When ordered YP<sub>0.75</sub>Sb<sub>0.25</sub> (#65) is calculated with r²SCAN, the density is 4.811 g/cm^3, the mean nearest-neighbour distance is 2.867 Å, the cell length a is 8.252 Å, the b is 11.64 Å, the c lattice constant is 4.098 Å and the ⟨d⟩ from the P site to its 6 NNs is 2.881 Å.

We ran GGA-PBEsol on TiMo<sub>2</sub>SiC<sub>2</sub> (#194) and found that its B<sub>0</sub> is 260 GPa.

We ran r²SCAN on Pb<sub>4</sub>CdSTe<sub>4</sub> (#166) (P = 2 GPa) and found that its calculated band-gap energy is 0.63 eV.

We ran AM05 on TaZrCrMo<sub>3</sub> (#160) and found that its calculated band-gap energy is 0.00 eV.

When BaSrCuO<sub>2</sub>Se (#139) (+1.5% equibiaxial strain in (001), other strain components zero) is calculated with optB88-vdW, the density of electronic states g(E) within roughly 0.4 eV on either side of the Fermi level is 0.395 states/eV per atom.

We ran r2SCAN+D3(BJ) on ordered Hf<sub>0.75</sub>Zr<sub>0.25</sub>S<sub>0.5</sub>SeTe<sub>0.5</sub> (#8) and found that its atomic volume is 26.5 Å^3/atom.

When Au2Ga2SSe3 (C2) is calculated with r²SCAN (remark: doubtful: this method may have relaxed the cell to another structure than the given one), the effective mass of electrons is 0.41 m₀.

We ran HSE on Zn<sub>2</sub>PbSiN<sub>4</sub> (#6) and found that its calculated lowest direct bandgap is 0.385 eV.

When Al5P3As2 (Imm2) (at 2 GPa) is calculated with GW (G0W0 from r2SCAN), the calculated lowest direct bandgap is 2.112 eV.

When CaPb2WO6 (C2/m) is calculated with GGA-PBEsol, the effective mass of electrons is 0.78 m₀.

We ran GGA-PBEsol on CsCl-type TiCo (+1% equibiaxial strain in (110)) (remark: without LO-TO splitting) and found that its highest optical phonon frequency at Γ is 235 cm^-1.

When Cs<sub>2</sub>KNaOI<sub>2</sub> (#71) (-1.2% equibiaxial strain in (001)) is calculated with r²SCAN, the distance from oxygen to the furthest atom in its first coordination sphere is 2.393 Å and the strain perpendicular to the (001) plane is 0.452 %.

We ran GGA-PBEsol on AlInPBi (#25) and found that its B<sub>0</sub> is 53 GPa.

When Ruddlesden-Popper Ba<sub>2</sub>SnO<sub>4</sub> (-0.8% equibiaxial strain in (001)) is calculated with r²SCAN, the strain perpendicular to the (001) plane is 0.606 %.

We ran r²SCAN on Zr<sub>4</sub>AgGa (#97) and found that its density of electronic states g(E) within roughly 0.4 eV on either side of the Fermi level is 1.056 states/eV per atom and its highest zone-center phonon frequency of the computed cell is 250.2 cm^-1.

When LaBN<sub>2</sub> (#166) (-0.75% equibiaxial strain in (10-10)) is calculated with M08-HX, the calculated lowest direct bandgap is 6.570 eV.

We ran MS2 on ordered HfPtSe<sub>3.5</sub>Te<sub>0.5</sub> (#156) (remark: doubtful: the gap is so narrow that the bands may be crossed or inverted) and found that its calculated band-gap energy is 0.03 eV.

We ran LDA on CuAu-ordered CuAlSe2 (P-4m2) (-1.6% uniaxial strain along [110]) and found that its energy difference ΔE with respect to the unstrained lattice is 0.641 meV/atom and its longitudinal stress in uniaxial tension (+) or compression (−) is -0.633 GPa.

When AlBNP (P3m1) (+1.5% biaxial strain in the (0001) plane) is calculated with WC, the calculated band-gap energy is 1.24 eV.

We ran PBEsol+DMFT on NbS (#187) and found that its largest long-lived d-shell local moment in the paramagnetic state is 0.101 μB, its max. instantaneous d moment is 1.718 μB and its quasiparticle mass enhancement is 1.123.

We ran GGA-PBEsol on VW<sub>3</sub> (#71) and found that its B<sub>0</sub> is 293 GPa.

We ran GGA-PBEsol on InNbO<sub>4</sub> (#216) (in the YNbO<sub>4</sub> lattice) and found that its lowest optical-branch frequency at the BZ center (negative for an imaginary mode) is 138.2 cm^-1, its orientationally averaged electronic relative permittivity ε<sub>r</sub>,∞ is 2.444, its zero-frequency electronic refractive index (directional average) is 1.563 and its optical anisotropy Δn (n<sub>e</sub> − n<sub>o</sub>) is 0.000.

We ran MS0 on ordered Hg<sub>0.25</sub>Mg<sub>0.75</sub>Se<sub>0.25</sub>Te<sub>0.75</sub> (#38) and found that its atomic volume is 32.0 Å^3/atom.

When GaCl (Cmcm) (+1.6% uniaxial strain along [001], other dimensions held) is calculated with rVV10, the calculated band-gap energy is 0.00 eV.

We ran HSE on Sc<sub>2</sub>ZnAl (#123) (+1% equibiaxial strain in (110)) and found that its density of electronic states g(E) within roughly 0.2 eV on either side of the Fermi level is 0.420 states/eV per atom, its average electron speed at the Fermi level is 4.625 10⁵ m/s, its energy difference ΔE with respect to the unstrained lattice is 2.278 meV/atom and its direction-averaged in-plane stress σ<sub>ip</sub> (positive for tension) is 1.846 GPa.

When Cu<sub>2</sub>GeSe<sub>3</sub> (#36) is calculated with GGA-PBEsol, the lowest optical-branch frequency at the BZ center (negative for an imaginary mode) is 42.57 cm^-1, the orientation-averaged phonon thermal conductivity at 300 K is 5.316 W/m·K and the orientation-averaged phonon thermal conductivity at 300 K for isotopically pure material is 5.389 W/m·K. In the lab, Cu2GeSe3 (Imm2) shows a thermal conductivity of 1.9 W/(m K) (polycrystal, 295 K, PPMS thermal transport).

We ran GGA-PBEsol on Nb<sub>2</sub>Ga<sub>5</sub>Pd (#21) and found that its polycrystalline longitudinal elastic wave velocity v<sub>l</sub> is 5.295 km s⁻¹, its polycrystalline shear wave velocity is 2.846 km s⁻¹ and its elastic Debye temperature θ<sub>D</sub> is 379.4 K.

When Cd4SSe3 (Pm) (+1.6% biaxial strain in the (001) plane, other dimensions held) is calculated with HSE, the calculated lowest direct bandgap is 1.526 eV, the energy difference ΔE with respect to the unstrained lattice is 5.068 meV/atom and the direction-averaged in-plane stress σ<sub>ip</sub> (positive for tension) is 1.748 GPa.

We ran GGA-PBEsol on Pb<sub>2</sub>Ge<sub>3</sub>C (#8) (P = 4 GPa) and found that its calculated band-gap energy is 0.00 eV.

When ZrNi<sub>4</sub>Au (#216) is calculated with PET-OMat-S (machine-learned potential) (remark: without LO-TO splitting), the highest optical phonon frequency at Γ is 361 cm^-1.

We ran mBEEF on RuAl (P4mm) (on the lattice of AgAl) (remark: doubtful: a control may not isolate what it is meant to, or may not be quite as described) and found that its density of electronic states g(E) within roughly 0.2 eV on either side of the Fermi level is 0.746 states/eV per atom.

When galena (PbS) (Fm-3m) (+1% uniaxial strain along [110], other dimensions held) is calculated with r2SCAN+SOC, the calculated lowest direct bandgap is 0.325 eV. As measured, unstrained PbS (rocksalt, Fm-3m) has a smallest direct gap of 0.41 eV (300 K, direct).